Calculated properties

formula; space group; system; theory; result; experiment
ScOs2; Fd-3m; compare: structure; PBEsol against the same structure; ΔE (PBEsol) with respect to the trial's reported lower-lying structure 70 meV per atom; -
Ca2GdO2(BO3); C2/m; -; r2SCAN meta-GGA; mean atomic volume 13.3 A^3/atom; -
calcite CaCO3; R-3c; -; r2SCAN meta-GGA; net magnetic moment μ 0.00 μB per atom; -
As2Te3; Cm; -; r²SCAN+rVV10; ΔHf 0.04 eV/atom; As2Te3 (C2/m): formation enthalpy -9 kcal/mol (298 K)
LiCrF3; Cc; -; r²SCAN+U; calculated min. direct gap 1.98 eV; -
Hf2Pd3; P4/mmm; compare: mixture; DFT-LDA; "volume in the local-density approximation 17.19 A^3/atom; LDA-calculated formation enthalpy ΔHf at 0 K -0.680 eV/atom"; -
Sc3CoC4; Immm; -; DFT (PBE); mean atomic volume 11.1 A^3/atom; volume 11.11 Å³/atom (293 K, diffraction)
TiClF3; P63/m; -; r²SCAN+rVV10; "crystal density 2.83 g cm⁻³; signed distance to the hull of all other phases (positive above) -8 meV per atom; cohesive energy (E_coh) 5.00 eV/atom"; -
Cs2OsO4F2; Imm2; -; r²SCAN+rVV10; net magnetic moment μ 0.00 μB per atom; -
Cs3FeO4; Pnma; -; r²SCAN+U; calculated min. direct gap 0.85 eV; -
(AsCl4)(BCl4); P-42m; -; r²SCAN+D4; mean atomic volume 27.8 A^3/atom; -
PtBr2; C2/m; -; HSE06 hybrid DFT; calculated min. direct gap 2.25 eV; -
MnGeP2; I-42d; -; HSE06+D3; net magnetic moment μ 0.00 μB per atom; -
HgBeF4; Cmcm; -; HSE06 hybrid DFT; "calculated min. direct gap 4.92 eV; crystal density 5.52 g cm⁻³; signed distance to the hull of all other phases (positive above) 12 meV per atom"; -
As4O9; R-3m; -; r²SCANh; ΔHf -1.11 eV/atom; -
ordered LiZr0.5Ti0.5O2; I-4m2; -; r2SCAN meta-GGA; ΔHf -2.87 eV/atom; -